Calculated properties

Mn2Si2Sm (space group I4/mmm, tetragonal), -3% biaxial strain in the (001) plane | MACE-MPA-0 (machine-learned potential) | atomic volume: 15.7 Å3/atom
Al2As6Ga3In (space group P31m, trigonal), +1.6% biaxial strain in the (0001) plane | DFT (r2SCAN) | electron effective mass: 0.07 m_e
aragonite-type BLaO3, at 1.5 GPa | DFT (PBEsol) | unit cell dimension a: 5.754 Å | lattice parameter b: 5.070 Å | c-axis length: 8.194 Å | density: 5.494 g/cm^3 | average nearest-neighbor distance: 1.583 Å | shortest B–neighbor distance in the first coordination shell: 1.372 Å; vs measured: BLaO3 (Pnma): a = 5.88, b = 5.13, c = 8.3 Å (diffraction, on the paper's own axes); BLaO3 (high-temperature monoclinic, P21/m) at ambient pressure: density 5.06 g/cm³ (directly measured density)
TiPtSTe3, sheet | DFT (PBE) (remark: doubtful) | electron work function: 4.41 eV
orthorhombic perovskite BaO3Ti, +3% uniaxial strain along [010], other dimensions held | DFT (PBE) | strain energy per atom: 6.675 meV/atom | stress along the uniaxial loading direction (positive for tension): 5.385 GPa
α-LiAlO2 (space group R-3m) | GW (G0W0 from PBE) | calculated minimum direct band gap: 9.354 eV
ThCr2Si2-type BaCu2S2, +2% uniaxial strain along [100] | DFT (PBEsol) | c-axis length: 12.31 Å | density: 5.901 g/cm^3 | average nearest-neighbor distance: 2.533 Å | shortest S–neighbor distance in the first coordination shell: 2.358 Å | longest center-to-vertex distance in the S coordination polyhedron: 2.381 Å | mean lateral strain ε_lat: -0.452 %; vs measured: BaCu2S2 (I4/mmm): a = 3.907, c = 12.648 Å (film, grazing-incidence X-ray diffraction)
Br2GeIRb (space group P4/mmm, tetragonal), at 8 GPa | PBE+D3(BJ)-ATM | atomic volume: 28.5 Å3/atom
AlB2-type B2Cr | DFT (PBEsol) | electronic density of states near the Fermi level (within about 0.2 eV): 0.765 states/eV per atom | mean Fermi speed: 2.817 10⁵ m/s | spin polarization P close to the Fermi level: 46.11 % | largest local magnetic moment (spin contribution): 0.947 μB; vs measured: ordered moment 0.5 μB (hexagonal C32 (AlB2-type), single crystal, for Cr, neutron scattering)
O6Si2Sn (space group C2, monoclinic), +3% uniaxial strain along [100] | PBEsol+D3 | atomic volume: 13.0 Å3/atom
Bi2CoMnV2 (space group R3m, rhombohedral) | DFT (r2SCAN) | atomic volume: 17.3 Å3/atom
GaAl4P4As (space group R3m) | SevenNet-0 (machine-learned potential) (remark: without LO-TO splitting) | ω_max(Γ): 406 cm⁻¹